[r2SCAN+U] Ba3FeNb2O9 in C2/m: shear modulus G = 71.6 GPa, modulus of elasticity in tension = 184 GPa
[r2SCAN+rVV10] Y6Ir5 in C2/m: shear modulus G = 24 GPa, modulus of elasticity in tension = 66 GPa
[r2SCAN+rVV10] Ta4CoAs in P4/mcc: shear modulus G = 122 GPa, modulus of elasticity in tension = 310 GPa
[r²SCAN] Sc3V2Si3 in P63/mcm: shear modulus G = 89 GPa, modulus of elasticity in tension = 206 GPa
[r2SCAN+rVV10] CaAs2O6 in P-31m: shear modulus G = 75 GPa, modulus of elasticity in tension = 190 GPa
[r²SCAN] wurtzite CdSe in P63mc: shear modulus G = 15 GPa, modulus of elasticity in tension = 41 GPa; vs observed: shear modulus 15 GPa (polycrystal, 298 K), Young's modulus 42.17 GPa (polycrystal, 295 K, from pulse-echo speeds of sound)
[GGA-PBEsol] Sc4ZnS2 in Cmcm: shear modulus G = 42 GPa, modulus of elasticity in tension = 110 GPa
[r²SCAN] Mg2Al2S5 in P-3m1: shear modulus G = 21 GPa, modulus of elasticity in tension = 52 GPa
[r²SCAN] Pd6AgHg5 in P2/m: shear modulus G = 38 GPa, modulus of elasticity in tension = 105 GPa
[r²SCAN] Mg6RhAg5 in Immm: shear modulus G = 30 GPa, modulus of elasticity in tension = 81 GPa
[r²SCAN] Li2In5 in P4/mbm: shear modulus G = 14 GPa, modulus of elasticity in tension = 37 GPa
[r²SCAN] Ta2CrB6 in P6/mmm: shear modulus G = 210 GPa, modulus of elasticity in tension = 502 GPa
[r2SCAN+rVV10] Li4HgBi3 in P4/mmm: shear modulus G = 13 GPa, modulus of elasticity in tension = 34 GPa
[r²SCAN] ZrZn2Ga in P4/mmm: shear modulus G = 75 GPa, modulus of elasticity in tension = 184 GPa
[GGA-PBEsol] rock-salt barium telluride in Fm-3m: shear modulus G = 18 GPa, modulus of elasticity in tension = 45 GPa
[r²SCAN] Hf2Te3 in R-3: shear modulus G = 38 GPa, modulus of elasticity in tension = 94 GPa